compound, symmetry, case, theory, computed E_gap [eV], observed
CuBS2, I-42d, -, r2SCAN+D4, 1.9, "band gap 3.61 eV (powder, UV-Vis diffuse reflectance)"
yttrium scandium oxide YScO₄, Cm, under 6 GPa, DFT-PBEsol, 3.6, -
MnFeInGa, Pmmm, -, hybrid DFT (HSE06), 0.0, -
Hg₇Se₆Te, R3m, under 0.5 GPa, DFT (r2SCAN), 0.0, -
Mg2Cd2Te3S, Cm, -, r2SCAN0, 3.0, -
C40 chromium disilicide, -, uniaxial [0001] strain of -3.6%, hybrid DFT (HSE06), 1.2, "unstrained CrSi2 (C40, P6222): band gap 0.35 eV (single crystal)"
AlInSi₂S₆, Cm, -, LMBJ, 1.9, -
ordered AlP₀.₆As₀.₄, C2, -, hybrid DFT (HSE06), 2.2, -
TiMo3C2N2, I4/mmm, -, hybrid DFT (HSE06), 0.0, -
Mg4AgPt3Sb4, P-43m, -, hybrid DFT (HSE06), 0.0, -
AgInSTe, I2₁2₁2₁, -, hybrid DFT (HSE06), 1.2, -
Cd₃AlGa₂Sb₃Te₃, Cm, -, r2SCANh, 1.1, -
ordered Sn₀.₂₅Ge₀.₇₅O, P1, -, DD-PBE0, 2.8, -
scandium gallium bismuth sulfide ScGaBi₂S₆, Pm, -, PBE0, 2.4, -
AlBN₂, P3m1, under biaxial strain of +0.5% in the (0001) plane, HSEsol, 5.5, -
CuGa₃As₂Te₂, P-4m2, under biaxial strain of +0.5% in the (110) plane, GW (G0W0@r2SCAN), 0.7, -
zinc cadmium selenide ZnCd₂Se₃, P3m1, uniaxial [0001] strain of -2%, r2SCAN+D3(BJ), 1.2, "unstrained ZnCd2Se3 (alloy, P63mc): band gap 1.99 eV (295 K, photoluminescence)"
ScNiC2, Amm2, on the lattice of LaNiC2, vdW-DF-C09, 0.0, -
ordered Mg₀.₅Zn₀.₅S, I-42d, -, TASK, 4.8, -
Ni-Li compound NiLi, Pm-3m, -, DFT (r2SCAN), 0.0, -
Na₂PH, I4mm, lattice parameters set to Na₂AsH values, DFT (LDA), 1.2, -
YScAg2Ge2, P3m1, -, HSE12s+SOC, 0.0, -
BiSb₃Te₆, Pm, -, HSE06+D3(BJ), 0.3, "BiSb3Te6 (alloy, R-3m): band gap 0.17 eV (FTIR absorption edge)"
SiSe₂F₅, C2/m, -, v2-sregTM, 0.0, -